Calculated properties

Q: What does DFT (r2SCAN) give for AlGa2Zr (space group P4/mmm)?
A: The mass density is 6.295 g/cm³, the average nearest-neighbour interatomic distance is 2.876 Å, the lattice parameter a is 4.110 Å, the cell length c is 4.024 Å and the ⟨dNN⟩ (Al site, 12-fold coordination) is 2.886 Å.

Task: estimate the DFT-PBEsol result for AlCuZr (space group P63/mmc).
Answer: lowest optical phonon frequency at Γ (imaginary shown as negative) -103.1 cm⁻¹

Q: What does DD-r2SCANH give for thortveitite-type O7Si2Y2?
A: The calculated Eg is 8.31 eV.

Q: What does DFT-PBEsol give for Al3GaPSb3 (space group R3m)?
A: The estimated Vickers hardness (empirical correlation) is 4.922 GPa, the polycrystalline longitudinal sound velocity is 4.908 km/s, the polycrystalline transverse sound velocity is 2.764 km/s and the Debye temperature from elastic constants is 306.7 K.

Task: estimate the hybrid DFT (HSE06) result for MoPtCu (space group P-6m2).
Answer: cell volume per atom 14.0 Å^3/atom

Task: estimate the DFT-PBEsol result for Ga4Al2P3As3 (space group P-4m2).
Answer: cell volume per atom 21.5 Å^3/atom

Q: What does MGGAC give for Mg2Sc2Ir4B (space group I4/mmm)?
A: The density of electronic states g(E) within roughly 0.2 eV on either side of the Fermi level is 0.245 states/eV per atom.

Task: estimate the DFT (r2SCAN) result for Ca3Sn2PbTe6 (space group C2/m) (+1% biaxial strain in the (001) plane, other dimensions held).
Answer: lowest optical phonon frequency at Γ (imaginary shown as negative) -48.67 cm⁻¹

Task: estimate the MACE-MPA-0 (machine-learned potential) result for Pd2In3 (space group P-3m1).
Answer: cell volume per atom 20.6 Å^3/atom

Q: What does hybrid DFT (HSE06) give for AlPt4Ta (space group F-43m)?
A: The density of electronic states g(E) within roughly 0.2 eV on either side of the Fermi level is 0.395 states/eV per atom.

Task: estimate the DFT (LDA) result for Ta3Mg (space group P4/mmm).
Answer: single-crystal elastic constant C13 101.2 GPa, single-crystal elastic constant C33 141.4 GPa, single-crystal elastic constant C44 82.51 GPa, νH 0.277, polycrystalline longitudinal sound velocity 4.158 km/s and polycrystalline transverse sound velocity 2.309 km/s

Q: What does r2SCAN0 give for Al3As2InP2 (space group R3m) (biaxial ε∥ = -1%, (0001) plane)?
A: The calculated direct gap Eg,dir is 3.601 eV, the E_strained − E_unstrained is 2.605 meV per atom and the ⟨σ∥⟩ (tension positive) is -1.866 GPa.

Task: estimate the DFT-PBEsol result for CaGaAlSe2S2 (space group P21).
Answer: effective mass of electrons 0.49 m0

Q: What does DFT (r2SCAN) give for coesite (SiO2) (space group C2/c)?
A: The shortest Si nearest-neighbour distance is 1.600 Å and the longest Si bond length in the first coordination shell is 1.624 Å.

Q: What does vdW-DF-cx give for AlAsBSb (space group Pmm2)?
A: The density of electronic states g(E) within roughly 0.2 eV on either side of the Fermi level is 0.055 states/eV per atom.

Q: What does HISS give for Ga5P4Sb (space group R3m) (constrained to the In5P4Sb lattice)?
A: The calculated Eg is 0.00 eV.

Q: What does DFT (r2SCAN) give for CoGa2 (space group P4/mmm) (+2% biaxial strain in the (110) plane, other dimensions held)?
A: The average nearest-neighbour interatomic distance is 2.460 Å, the shortest Co nearest-neighbour distance is 2.460 Å and the longest Co bond length in the first coordination shell is 2.677 Å.

Q: What does DFT-PBEsol give for C2La4SiSnY2 (space group I4/mmm) (remark: doubtful: the cell and its end members may not have kept one structure)?
A: The mixing energy relative to Y6SnSiC2 and La6SnSiC2 in the Fm-3m structure is 32.28 meV per atom.

Task: estimate the hybrid DFT (HSE06) result for CNb2Si (space group Pmm2) (constrained to the W2CSi lattice).
Answer: calculated Eg 0.00 eV

Task: estimate the SevenNet-0 (machine-learned potential) result for FeSi-type AlPt.
Answer: cell volume per atom 14.9 Å^3/atom

Q: What does PET-OMat-S (machine-learned potential) give for CaSn2 (space group P-3m1) (+4.5% [11-20] uniaxial strain, lateral dimensions fixed)?
A: The E_strained − E_unstrained is 12.50 meV per atom and the uniaxial normal stress (compression negative) is 2.536 GPa.

Q: What does DFT (r2SCAN) give for Ag3C6Cs2K (space group C2/m)?
A: The direction-averaged hole mass mh (harmonic mean) is 1.007 m0, the highest Γ-point phonon frequency of the simulation cell is 2010 cm⁻¹ and the mixing energy relative to CsAgC2 and KAgC2 in the P4/mmm structure is 11.01 meV per atom.

Task: estimate the DFT-PBEsol result for O4SiTi (space group Cmmm).
Answer: cell volume per atom 9.1 Å^3/atom

Task: estimate the DFT-PBEsol result for α-SSn (space group Pnma) (at a pressure of 1.5 GPa).
Answer: calculated Eg 0.39 eV
As measured, SSn (orthorhombic layered, Pnma) at ambient pressure has a band gap of 1.15 eV (80 K, optical absorption).